Simulation summary

Sr3VO5 (No. 1) by r2SCAN+U → average volume per atom 14.2 A^3/atom
Pb2ScOsO6 (R3) by HSE06 → average volume per atom 18.9 A^3/atom
Mn13O16(PO4)2 (F222) by r2SCAN+U → average volume per atom 10.7 A^3/atom
Sc4CS4 (P-1) by r2SCAN → average volume per atom 17.9 A^3/atom
MgNb2RuSe6 (No. 193) by r2SCAN+rVV10 → average volume per atom 21.4 A^3/atom
Zn2AlPN4 (No. 31) by r2SCAN+rVV10 → average volume per atom 10.3 A^3/atom
BaYCuO3 (No. 11) by r2SCAN → average volume per atom 17.6 A^3/atom
Ca3RuCu2 (P-1) by r2SCAN → average volume per atom 23.6 A^3/atom
Au2SbSe3 (P-1) by r2SCAN+rVV10 → average volume per atom 26.4 A^3/atom
strontium carbonate (No. 63) by r2SCAN → average volume per atom 17.1 A^3/atom [observed: SrCO3 (Pnma): volume 12.76 Å³/atom (diffraction)]
CaGa2GeN4 (No. 7), no spin by r2SCAN → average volume per atom 12.6 A^3/atom
Ba4Ag2PbBi2Po2Te4 (No. 166) by r2SCAN+rVV10 → average volume per atom 38.6 A^3/atom
InZr2TiN5 (No. 62) by r2SCAN → average volume per atom 12.6 A^3/atom
NbNi2As3 (P-6m2) by r2SCAN+rVV10 → average volume per atom 15.1 A^3/atom
ordered MgSn0.5Ge0.5P2 (No. 7) by r2SCAN → average volume per atom 23.6 A^3/atom
LaAl3C3 (No. 194) by r2SCAN → average volume per atom 13.4 A^3/atom
ordered Mg0.5Zn0.5Be2N2 (No. 12) by r2SCAN → average volume per atom 7.6 A^3/atom
PrZn3MnN4 (No. 87) by r2SCAN → average volume per atom 12.3 A^3/atom
Ti2V3P5 (No. 63) by r2SCAN+rVV10 → average volume per atom 14.7 A^3/atom
TcFe2B (No. 82) by r2SCAN → average volume per atom 10.7 A^3/atom
TaMnSi2 (P21/m), no spin by r2SCAN → average volume per atom 14.2 A^3/atom
Ta2MoC2 (No. 129) by r2SCAN → average volume per atom 12.1 A^3/atom
Ba3YWAs5 (No. 2) by r2SCAN → average volume per atom 31.4 A^3/atom
Al6Ge (No. 148) by r2SCAN → average volume per atom 16.2 A^3/atom
Mn6ZnGeN2 (No. 59) by r2SCAN → average volume per atom 12.4 A^3/atom
Ba3HfO5 (No. 129) by r2SCAN → average volume per atom 21.2 A^3/atom
Y2Co3Ru (R-3m), no spin by r2SCAN → average volume per atom 15.4 A^3/atom
Ti3Cr3SnGeSi (No. 174) by r2SCAN → average volume per atom 15.7 A^3/atom
Rh3RuO8 (No. 71) by r2SCAN → average volume per atom 10.4 A^3/atom
BaInAlSi (Pmn21) by r2SCAN → average volume per atom 27.4 A^3/atom
iron orthotantalate (No. 109) by r2SCAN+U → average volume per atom 11.1 A^3/atom
Cu3Si2Bi3 (No. 1) by r2SCAN+rVV10 → average volume per atom 21.8 A^3/atom